Simulation summary

crystal; symmetry; system; functional; remark; result; experiment
bcc niobium; -; +1.5% biaxial strain parallel to (001); DFT-PBEsol; -; mean atomic volume 18 Å³/atom; unstrained Nb (Im-3m): volume = 18.07 Å³/atom (diffraction)
Mo2CGe; No. 187; -; DFT-PBE; -; mean atomic volume 13 Å³/atom; -
rock-salt yttrium arsenide; -; -4.5% biaxial strain in (001), no Poisson relaxation; DFT-PBE; -; "near-Fermi-level density of states (DOS, window half-width ≈ 0.2 eV) 0.116 states/eV per atom; elastic strain energy 75.15 meV/atom; avg. in-plane stress (+ = tension) -12.22 GPa"; -
Sr2NCl; R-3m; -; LAK; -; mean atomic volume 23 Å³/atom; volume = 22.81 Å³/atom (diffraction)
ordered FeSe0.5S1.5; No. 6; -; DFT-PBEsol; -; mean atomic volume 14 Å³/atom; -
rutile SnO2; P42/mnm; -; DFT-PBEsol; -; "lowest zone-centre optic mode frequency (negative when imaginary) 102.9 cm-1; average lattice thermal conductivity at 300 K 38.61 W/mK; phonon thermal conductivity perpendicular to the c-axis at 300 K 32.41 W/mK; c-axis κ_lat at 300 K 50.99 W/mK; average lattice thermal conductivity of the isotopically pure crystal at 300 K 40.69 W/mK"; thermal conductivity = 30.4 W/(m K) (328 K), thermal conductivity = 55 W/(m K) (rutile, in the basal plane), thermal conductivity = 51.4 W/(m K) (tetragonal, single crystal, along c, 298 K, laser flash)
AlB2-type magnesium diboride; No. 191; -; DFT-r2SCAN; -; "near-Fermi-level density of states (DOS, window half-width ≈ 0.2 eV) 0.219 states/eV per atom; ⟨v_F⟩ 8.727 10⁵ m/s; G_VRH 129.0 GPa; VRH Young's modulus 302.3 GPa; elastic constant C11 455.1 GPa; elastic constant C12 40.58 GPa"; shear modulus = 115.6 GPa (polycrystal, 295 K, resonant ultrasound spectroscopy), Young's modulus = 385 GPa (single crystal, 60 mN load, inclusion grains in sintered sample, nanoindentation)
MgAl; No. 227; -; DFT-PBEsol; -; mean atomic volume 19 Å³/atom; -
BaClI; P4/nmm; -; DFT-PBEsol; without LO-TO splitting; highest-frequency Γ mode without LO–TO splitting 189 cm-1; -
rock-salt strontium sulfide; -; pressure: 3 GPa; HSE06@PBE; -; calculated E_g (direct) 3.881 eV; SrS (NaCl structure, Fm-3m) at ambient pressure: smallest direct gap = 4.83 eV (2 K, at X)
GaBP2; P-4m2; at 4.5 GPa; PET-OMat-S (machine-learned potential); -; "average lattice thermal conductivity at 300 K 81.25 W/mK; phonon thermal conductivity perpendicular to the c-axis at 300 K 89.42 W/mK; c-axis κ_lat at 300 K 64.93 W/mK; average lattice thermal conductivity of the isotopically pure crystal at 300 K 89.59 W/mK"; -
half-Heusler HfPtGe; -; -1% biaxial strain parallel to (110); DFT-PBEsol; -; "longitudinal wave velocity of the polycrystalline aggregate 4.471 km/s; isotropic aggregate V_S 2.259 km/s; Debye temperature from elastic constants 283.4 K"; -
CuAu-ordered Ga0.5Al0.5As; -; ε_[001] = +1.6%, uniaxial; CHGNet 0.3.0 (machine-learned potential); -; mean atomic volume 24 Å³/atom; -
TiP-type zirconium monoarsenide; -; +3.6% biaxial strain parallel to (0001); DFT-PBEsol; -; mean atomic volume 21 Å³/atom; unstrained ZrAs (P63/mmc): volume = 20.16 Å³/atom (diffraction)
TiGeSi; Fdd2; -; DFT-r2SCAN; -; "near-Fermi-level density of states (DOS, window half-width ≈ 0.2 eV) 0.342 states/eV per atom; intraband plasma frequency ω_p (isotropic average) 5.151 eV; directionally averaged resistivity–mean free path product 13.05 10⁻¹⁶ Ω m²"; -
PdZn; No. 123; at the lattice parameters of NiZn; DFT-PBEsol; -; "elastic constant C13 352.2 GPa; elastic constant C33 428.3 GPa; elastic constant C44 187.7 GPa; VRH Poisson's ratio 0.359; longitudinal wave velocity of the polycrystalline aggregate 6.647 km/s; isotropic aggregate V_S 3.119 km/s"; -
YScGa2N4; No. 99; at the lattice parameters of YScIn2N4; SCAN; -; calculated E_g (direct) 0.428 eV; -
Sc4SeN3; No. 221; -; PET-OMAD-S (machine-learned potential); -; ΔE_f -1.6 eV per atom; -
titanium aluminide; No. 10; -; DFT-r2SCAN; -; mean distance between the titanium site and the 12 closest atoms 2.882 Å; -
2H-ScCuO2; No. 194; -; PET-OMAD-S (machine-learned potential); -; "elastic constant C44 6.31 GPa; VRH Poisson's ratio 0.399; longitudinal wave velocity of the polycrystalline aggregate 6.298 km/s; isotropic aggregate V_S 2.587 km/s; Debye temperature from elastic constants 375.1 K"; -
alpha-germanium telluride; -; pressure: 3 GPa; B3LYP; doubtful: the step to a band edge, which was taken from another method's bands, may not hold here; calculated bandgap energy 0.9 eV; GeTe (distorted rock salt, R3m) at ambient pressure: band gap = 0.6 eV
rock-salt YS; Fm-3m; -; MACE-MPA-0 (machine-learned potential); -; "longitudinal wave velocity of the polycrystalline aggregate 5.702 km/s; isotropic aggregate V_S 3.184 km/s; Debye temperature from elastic constants 381.0 K"; longitudinal speed of sound = 5.794 km/s (single crystal, isotropic average of ultrasonic single-crystal elastic constants), transverse speed of sound = 3.181 km/s (single crystal, isotropic average of ultrasonic single-crystal elastic constants), Debye temperature = 370 K (from elastic constants, calculated from measured sound velocities, sound velocity)
WMoC; I-4m2; -; DFT-PBEsol; -; "unit cell dimension a 4.270 Å; lattice parameter c 7.985 Å; density 13.32 g cm⁻³; average nearest-neighbor distance 2.068 Å"; -
HfTaC2; No. 123; -; DFT-PBEsol; doubtful; energy of mixing ΔE_mix (reference states: TaC and HfC, both in space group Fm-3m) -28.26 meV/atom; -